DFT (LDA) predicts that Zn3InScO6 (space group R3m) (constrained to the Zn3InGaO6 lattice) has a theoretical Eg of 1.45 eV.
HSE06@PBE gives In2TeSe (space group R3m) a theoretical Eg of 0.55 eV.
GW (G0W0@PBE) predicts that hexagonal diamond Si (space group P63/mmc) has a theoretical Eg of 0.94 eV. Experimentally, it has a band gap of 1.2 eV (4-layer polytype, optical transmission).
rev-vdW-DF2 predicts that AlB5Sb6 (space group Amm2) has a theoretical Eg of 0.00 eV.
LDA (VWN) predicts that ZrTe2 (space group P-3m1) ((0001) in-plane biaxial strain of +0.75%) has a theoretical Eg of 0.00 eV.
GW (G0W0@PBEsol) predicts that BN (space group P-6m2) (+2% biaxial strain in the (0001) plane, other dimensions held) has a theoretical Eg of 5.78 eV. Measurements on unstrained BN (P-6m2) find an optical gap of 6.04 eV (deep-UV cryogenic micro-photoluminescence of the exciton).
DFT-r2SCAN gives Mn2Fe2Co (space group Cm) (+3.6% (001) biaxial strain, out-of-plane dimension fixed) a theoretical Eg of 0.00 eV.
DFT-r2SCAN predicts that TiVGa5 (space group Pmc21) (+2% (010) biaxial strain, out-of-plane dimension fixed) has a theoretical Eg of 0.00 eV.
DFT-PBEsol predicts that Mo3ReTe8 (space group Pmm2) has a theoretical Eg of 0.00 eV.
HSE03 gives graphite (C) (space group P63/mmc) (+3% biaxial strain in the (0001) plane) a theoretical Eg of 0.00 eV. In the lab, unstrained C (graphite, P63/mmc) shows a band gap of 0.0 eV (0 K).
DFT-r2SCAN gives Mg14AlSb (space group P-6m2) ((10-10) in-plane biaxial strain of -3.6%) a theoretical Eg of 0.00 eV.
RPBE predicts that TiPdSi2 (space group Pmc21) has a theoretical Eg of 0.00 eV.